Calculated properties

At the PET-OMat-S (machine-learned potential) level, PbAlO3 (space group P-31m) (+0.5% uniaxial strain along [11-20]) shows a volume per atom of 16 Å³ per atom.
At the MS-B86bl level, Sr3BaO4 (space group Pm-3m) (at 4 GPa) shows a volume per atom of 18 Å³ per atom.
According to HSE06 hybrid DFT, AlGa2In2N5 (space group R3m) has a volume per atom of 13 Å³ per atom.
At the AM05 level, CuRhAs (space group F-43m) shows a density of states within about 0.2 eV of the Fermi energy of 0.637 states/eV per atom, an average electron speed at the Fermi level of 6.088 10⁵ m/s, a modulus of rigidity (Hill average) of 28.76 GPa, a Hill-averaged Young's modulus of 81.52 GPa, an elastic tensor component C11 of 184.6 GPa and an elastic tensor component C12 of 154.0 GPa.
According to GGA-PBEsol, RhGaF6 (space group R-3) (on the lattice of InRhF6) has a frequency of the lowest Γ-point optical mode (negative values denote imaginary frequencies) of 107.8 cm⁻¹.
According to PET-MAD-S 1.6 (machine-learned potential), Cs3FrI4 (space group Cmmm) (remark: without LO-TO splitting) has a top zone-centre optical mode of 61 cm⁻¹.
At the GGA-PBEsol level, Ca2PH (space group P-3m1) shows a frequency of the lowest Γ-point optical mode (negative values denote imaginary frequencies) of -416.2 cm⁻¹.
At the mBJ level, B20 FeSi (+3% biaxial strain in the (001) plane, other dimensions held) shows a calculated band-gap energy of 0.3 eV. As measured, unstrained FeSi (P213) has a band gap of 0.06 eV (electrical transport).
At the HSE03 level, LaMn2Ge2N (space group Cmmm) shows a calculated band-gap energy of 0.0 eV.
According to GGA-PBEsol, Mn2Sr2OTe2F2 (space group I4/mmm) (-1% uniaxial strain along [110]) has a frequency of the lowest Γ-point optical mode (negative values denote imaginary frequencies) of 62.56 cm⁻¹.
At the HSE06 hybrid DFT level, CrVO4-type InPO4 (remark: doubtful: it includes the strain energy of another functional's geometry) shows a formation energy of -2.1 eV per atom.
At the HISS level, AuAgY2S4 (space group Pm) shows a mh* (harmonic average over directions) of 0.524 m0 and a maximum phonon frequency at Γ (simulation cell) of 342.1 cm⁻¹.
According to DFT-LDA, wurtzite CdTe (space group P63mc) (remark: without LO-TO splitting) has a top zone-centre optical mode of 152 cm⁻¹. Measurements on CdTe (F-43m) find a highest zone-centre phonon of 141 cm⁻¹ (Raman scattering).
At the r2SCAN+rVV10 level, wurtzite MgSe (space group P63mc) (+0.75% biaxial strain in the (11-20) plane) shows a calculated smallest direct gap of 3.318 eV. Measurements on unstrained MgSe (zinc blende, F-43m) find a band gap of 4.05 eV (300 K).
At the TPSSh level, Al4NP2As (space group Pm) shows a calculated band-gap energy of 0.4 eV.
According to HSE06 hybrid DFT, ZnKSH (space group R-3m) has a calculated band-gap energy of 3.6 eV.